First-principles data

Al3NP2 [P3m1] by HSE => computed smallest direct gap 0.904 eV
gallium(III) arsenide (GaAs), strained +2.25% in shear between [110] and [001] by vdW-DF3-opt1 (remark: without LO-TO splitting) => highest zone-center phonon 265 cm-1 [expt.: unstrained GaAs (F-43m): highest zone-centre phonon 267.5 cm⁻¹ (zone-centre TO phonon)]
HgSnZn2Te4 [I-4] by r²SCAN => lowest optical phonon at the zone centre (negative if imaginary) 20.28 cm⁻¹
barium metasilicate (BaSiO3) [Pm-3m], cell parameters taken from SrSiO3 by r²SCAN => lowest optical phonon at the zone centre (negative if imaginary) 308.7 cm⁻¹
SrCuSn [P63/mmc] by GGA-PBEsol => volume 26.3 Å³/atom
thallium(I) hexafluoroantimonate (TlSbF6) [C2/m] by GGA-PBEsol => density 3.648 g/cm³, mean distance to the nearest neighbour 2.015 Å, lattice constant a 11.34 Å, lattice constant b 6.597 Å, lattice constant c 6.553 Å, β of the conventional cell 125.2 °
Sr3TiAl2O9 [P-3m1], under biaxial strain of +0.5% in the (0001) plane by MACE-MPA-0 (machine-learned potential) (remark: without LO-TO splitting) => highest zone-center phonon 666 cm-1
Hf4RhIn [P4/mmm] by PET-OMAD-S (machine-learned potential) => volume 20.0 Å³/atom
BaPdGe3 [I4mm] by HSE (remark: without LO-TO splitting) => highest zone-center phonon 192 cm-1
CdSiS3 [R-3], on the lattice of ZnSiS3 by HSE06+D3 => computed band gap 2.18 eV
ZnTiTeO6 [P312] by GGA-PBEsol => shear modulus (Hill average) 50.65 GPa, Young's modulus (Hill average) 135.3 GPa, elastic constant C11 276.2 GPa, elastic constant C12 145.0 GPa, elastic constant C13 73.48 GPa
CaLaZnSbO6 [Cm] by GGA-PBEsol => electron effective mass 0.44 m_e